First-principles data

TiO₂(B) by MACE-MPA-0 (machine-learned potential) -> volume 12.3 Å3/atom; vs experiment: TiO2 (P42/mnm): volume 10.41 Å³/atom (diffraction)
hexagonal Sc₆CoTe₂ (space group P6̄2m), under uniaxial strain of -1% in the [0001] direction by DFT-PBEsol -> volume 20.7 Å3/atom
rhombohedral In₅Ga₂P₄As₃ (space group R3m) by PET-OMat-S (machine-learned potential) -> volume 26.2 Å3/atom
monoclinic WSMoO₉ (space group P2/m) by PET-OMat-S (machine-learned potential) -> volume 13.5 Å3/atom
PtPd2NiSi4 (space group Pm) by DFT-PBEsol -> volume 14.0 Å3/atom
tetragonal Pb₄SnS₃Te₂ (space group I4mm), under biaxial strain of -1.5% in the (001) plane by SevenNet-l3i5 (machine-learned potential) -> volume 29.6 Å3/atom
litharge (PbO) by PBE+D3(BJ) -> volume 20.1 Å3/atom; vs experiment: volume 19.64 Å³/atom (diffraction)
orthorhombic TiSiO₄ (space group Cmmm) by DFT (LDA) -> volume 8.9 Å3/atom